DFT results

- MnV₂P₂O₁₀ [Fdd2, no. 43]: PBE+U largest spin moment on one atom 4.700 μB
- InScNAs [P3m1]: PBE theoretical band gap 0.17 eV
- BaCaSn₂O₆ [P4/mmm, no. 123]: PBEsol formation energy -2.24 eV/atom
- TiTaNb₂N₄ [P3m1, no. 156], biaxial ε∥ = -1.5%, (0001) plane: r2SCAN density of states within about 0.2 eV of the Fermi level 0.241 states/eV per atom, energy relative to the unstrained cell 11.14 meV/atom, mean in-plane stress, positive in tension -11.94 GPa
- ZrTiSe₂Te₂, nanosheet, biaxial strain ε∥ = +1.5%: PET-MAD-S 1.6 (machine-learned potential) energy relative to the unstrained cell 3.960 meV/atom, mean in-plane stress, positive in tension 0.988 N/m
- CdSiN₂ [R3m, no. 160]: PET-OMat-S (machine-learned potential) (remark: without LO-TO splitting) highest zone-center phonon 1039 cm-1
- WMo₂ [P3̄m1, no. 164], under uniaxial strain of -2.4% in the [0001] direction: PBEsol (remark: doubtful) energy relative to the unstrained cell 9.128 meV/atom
- H3OBr, sheet: PBE electron affinity 2.26 eV
- AlP2N3 [P3m1]: PBE+D3(BJ) density of states within about 0.4 eV of the Fermi level 0.132 states/eV per atom
- CdAlS₂Cl [P2/m, no. 10], constrained to the CdScS₂Cl lattice: HSE06 theoretical band gap 1.89 eV
- WMo [Imma]: LDA theoretical band gap 0.00 eV
- LiAuSb [P4/nmm, no. 129]: r2SCAN+D3(BJ) volume 21.8 Å³/atom
- HfRhGe [P6̄2m, no. 189], biaxial ε∥ = +1.5%, (101̄0) plane: r2SCAN lattice constant c 3.972 Å, density 11.87 g/cm³, mean distance to the nearest neighbour 2.604 Å, shortest distance from Hf to its first shell of neighbours 2.774 Å, longest distance from Hf to its first shell of neighbours 3.430 Å, strain normal to the (10-10) plane -1.370 % [observed: unstrained HfRhGe (P-62m): a = 6.591, c = 3.882 Å (X-ray powder diffraction)]
- In₂S₃ [R3̄m, no. 166]: PBE+D3(BJ) lowest optical phonon at the zone centre (negative if imaginary) -81.20 cm⁻¹
- SnSi₃C₄ [P4̄3m, no. 215], under uniaxial strain of +1% in the [111] direction: GFN1-xTB (tight binding) theoretical band gap 2.08 eV
- SnPb₃SSe₂Te [Pmm2, no. 25]: PBEsol density 7.718 g/cm³, mean distance to the nearest neighbour 2.991 Å
- In₂Ga₈As₅Sb₅ [Cm, no. 8], biaxial ε∥ = +2%, (001) plane: PET-OMat-S (machine-learned potential) volume 28.8 Å³/atom
- zinc-blende AlAs, biaxial ε∥ = -1.5%, (110) plane: GW (G0W0 from LDA) theoretical band gap 1.72 eV [observed: unstrained AlAs (F-43m): band gap 2.17 eV (298 K)]
- Nb₂W₃C₂N₃ [P6̄m2, no. 187], biaxial ε∥ = -1%, (0001) plane: r2SCAN volume 10.5 Å³/atom
- Pd₂Co₃ [R3̄m, no. 166]: PBEsol magnetic moment 1.18 μB/atom
- Pb₃HfZr₂O₉ [Cmmm, no. 65]: r2SCAN (remark: doubtful) electron effective mass 0.31 m_e
- MgInAlO₄ [R3m, no. 160]: PBE+D3(BJ) (remark: doubtful: it includes the strain energy of another functional's geometry) formation energy -2.44 eV/atom
- 8H-ZnS, under uniaxial strain of +1.5% in the [0001] direction: r2SCAN static dielectric constant 8.6 [observed: unstrained ZnS (F-43m): static permittivity 8.9 (300 K, oscillator fit to infrared reflectivity)]
- HfTi₂NbSi₄ [Pmmm, no. 47]: PBE lowest optical phonon at the zone centre (negative if imaginary) -42.75 cm⁻¹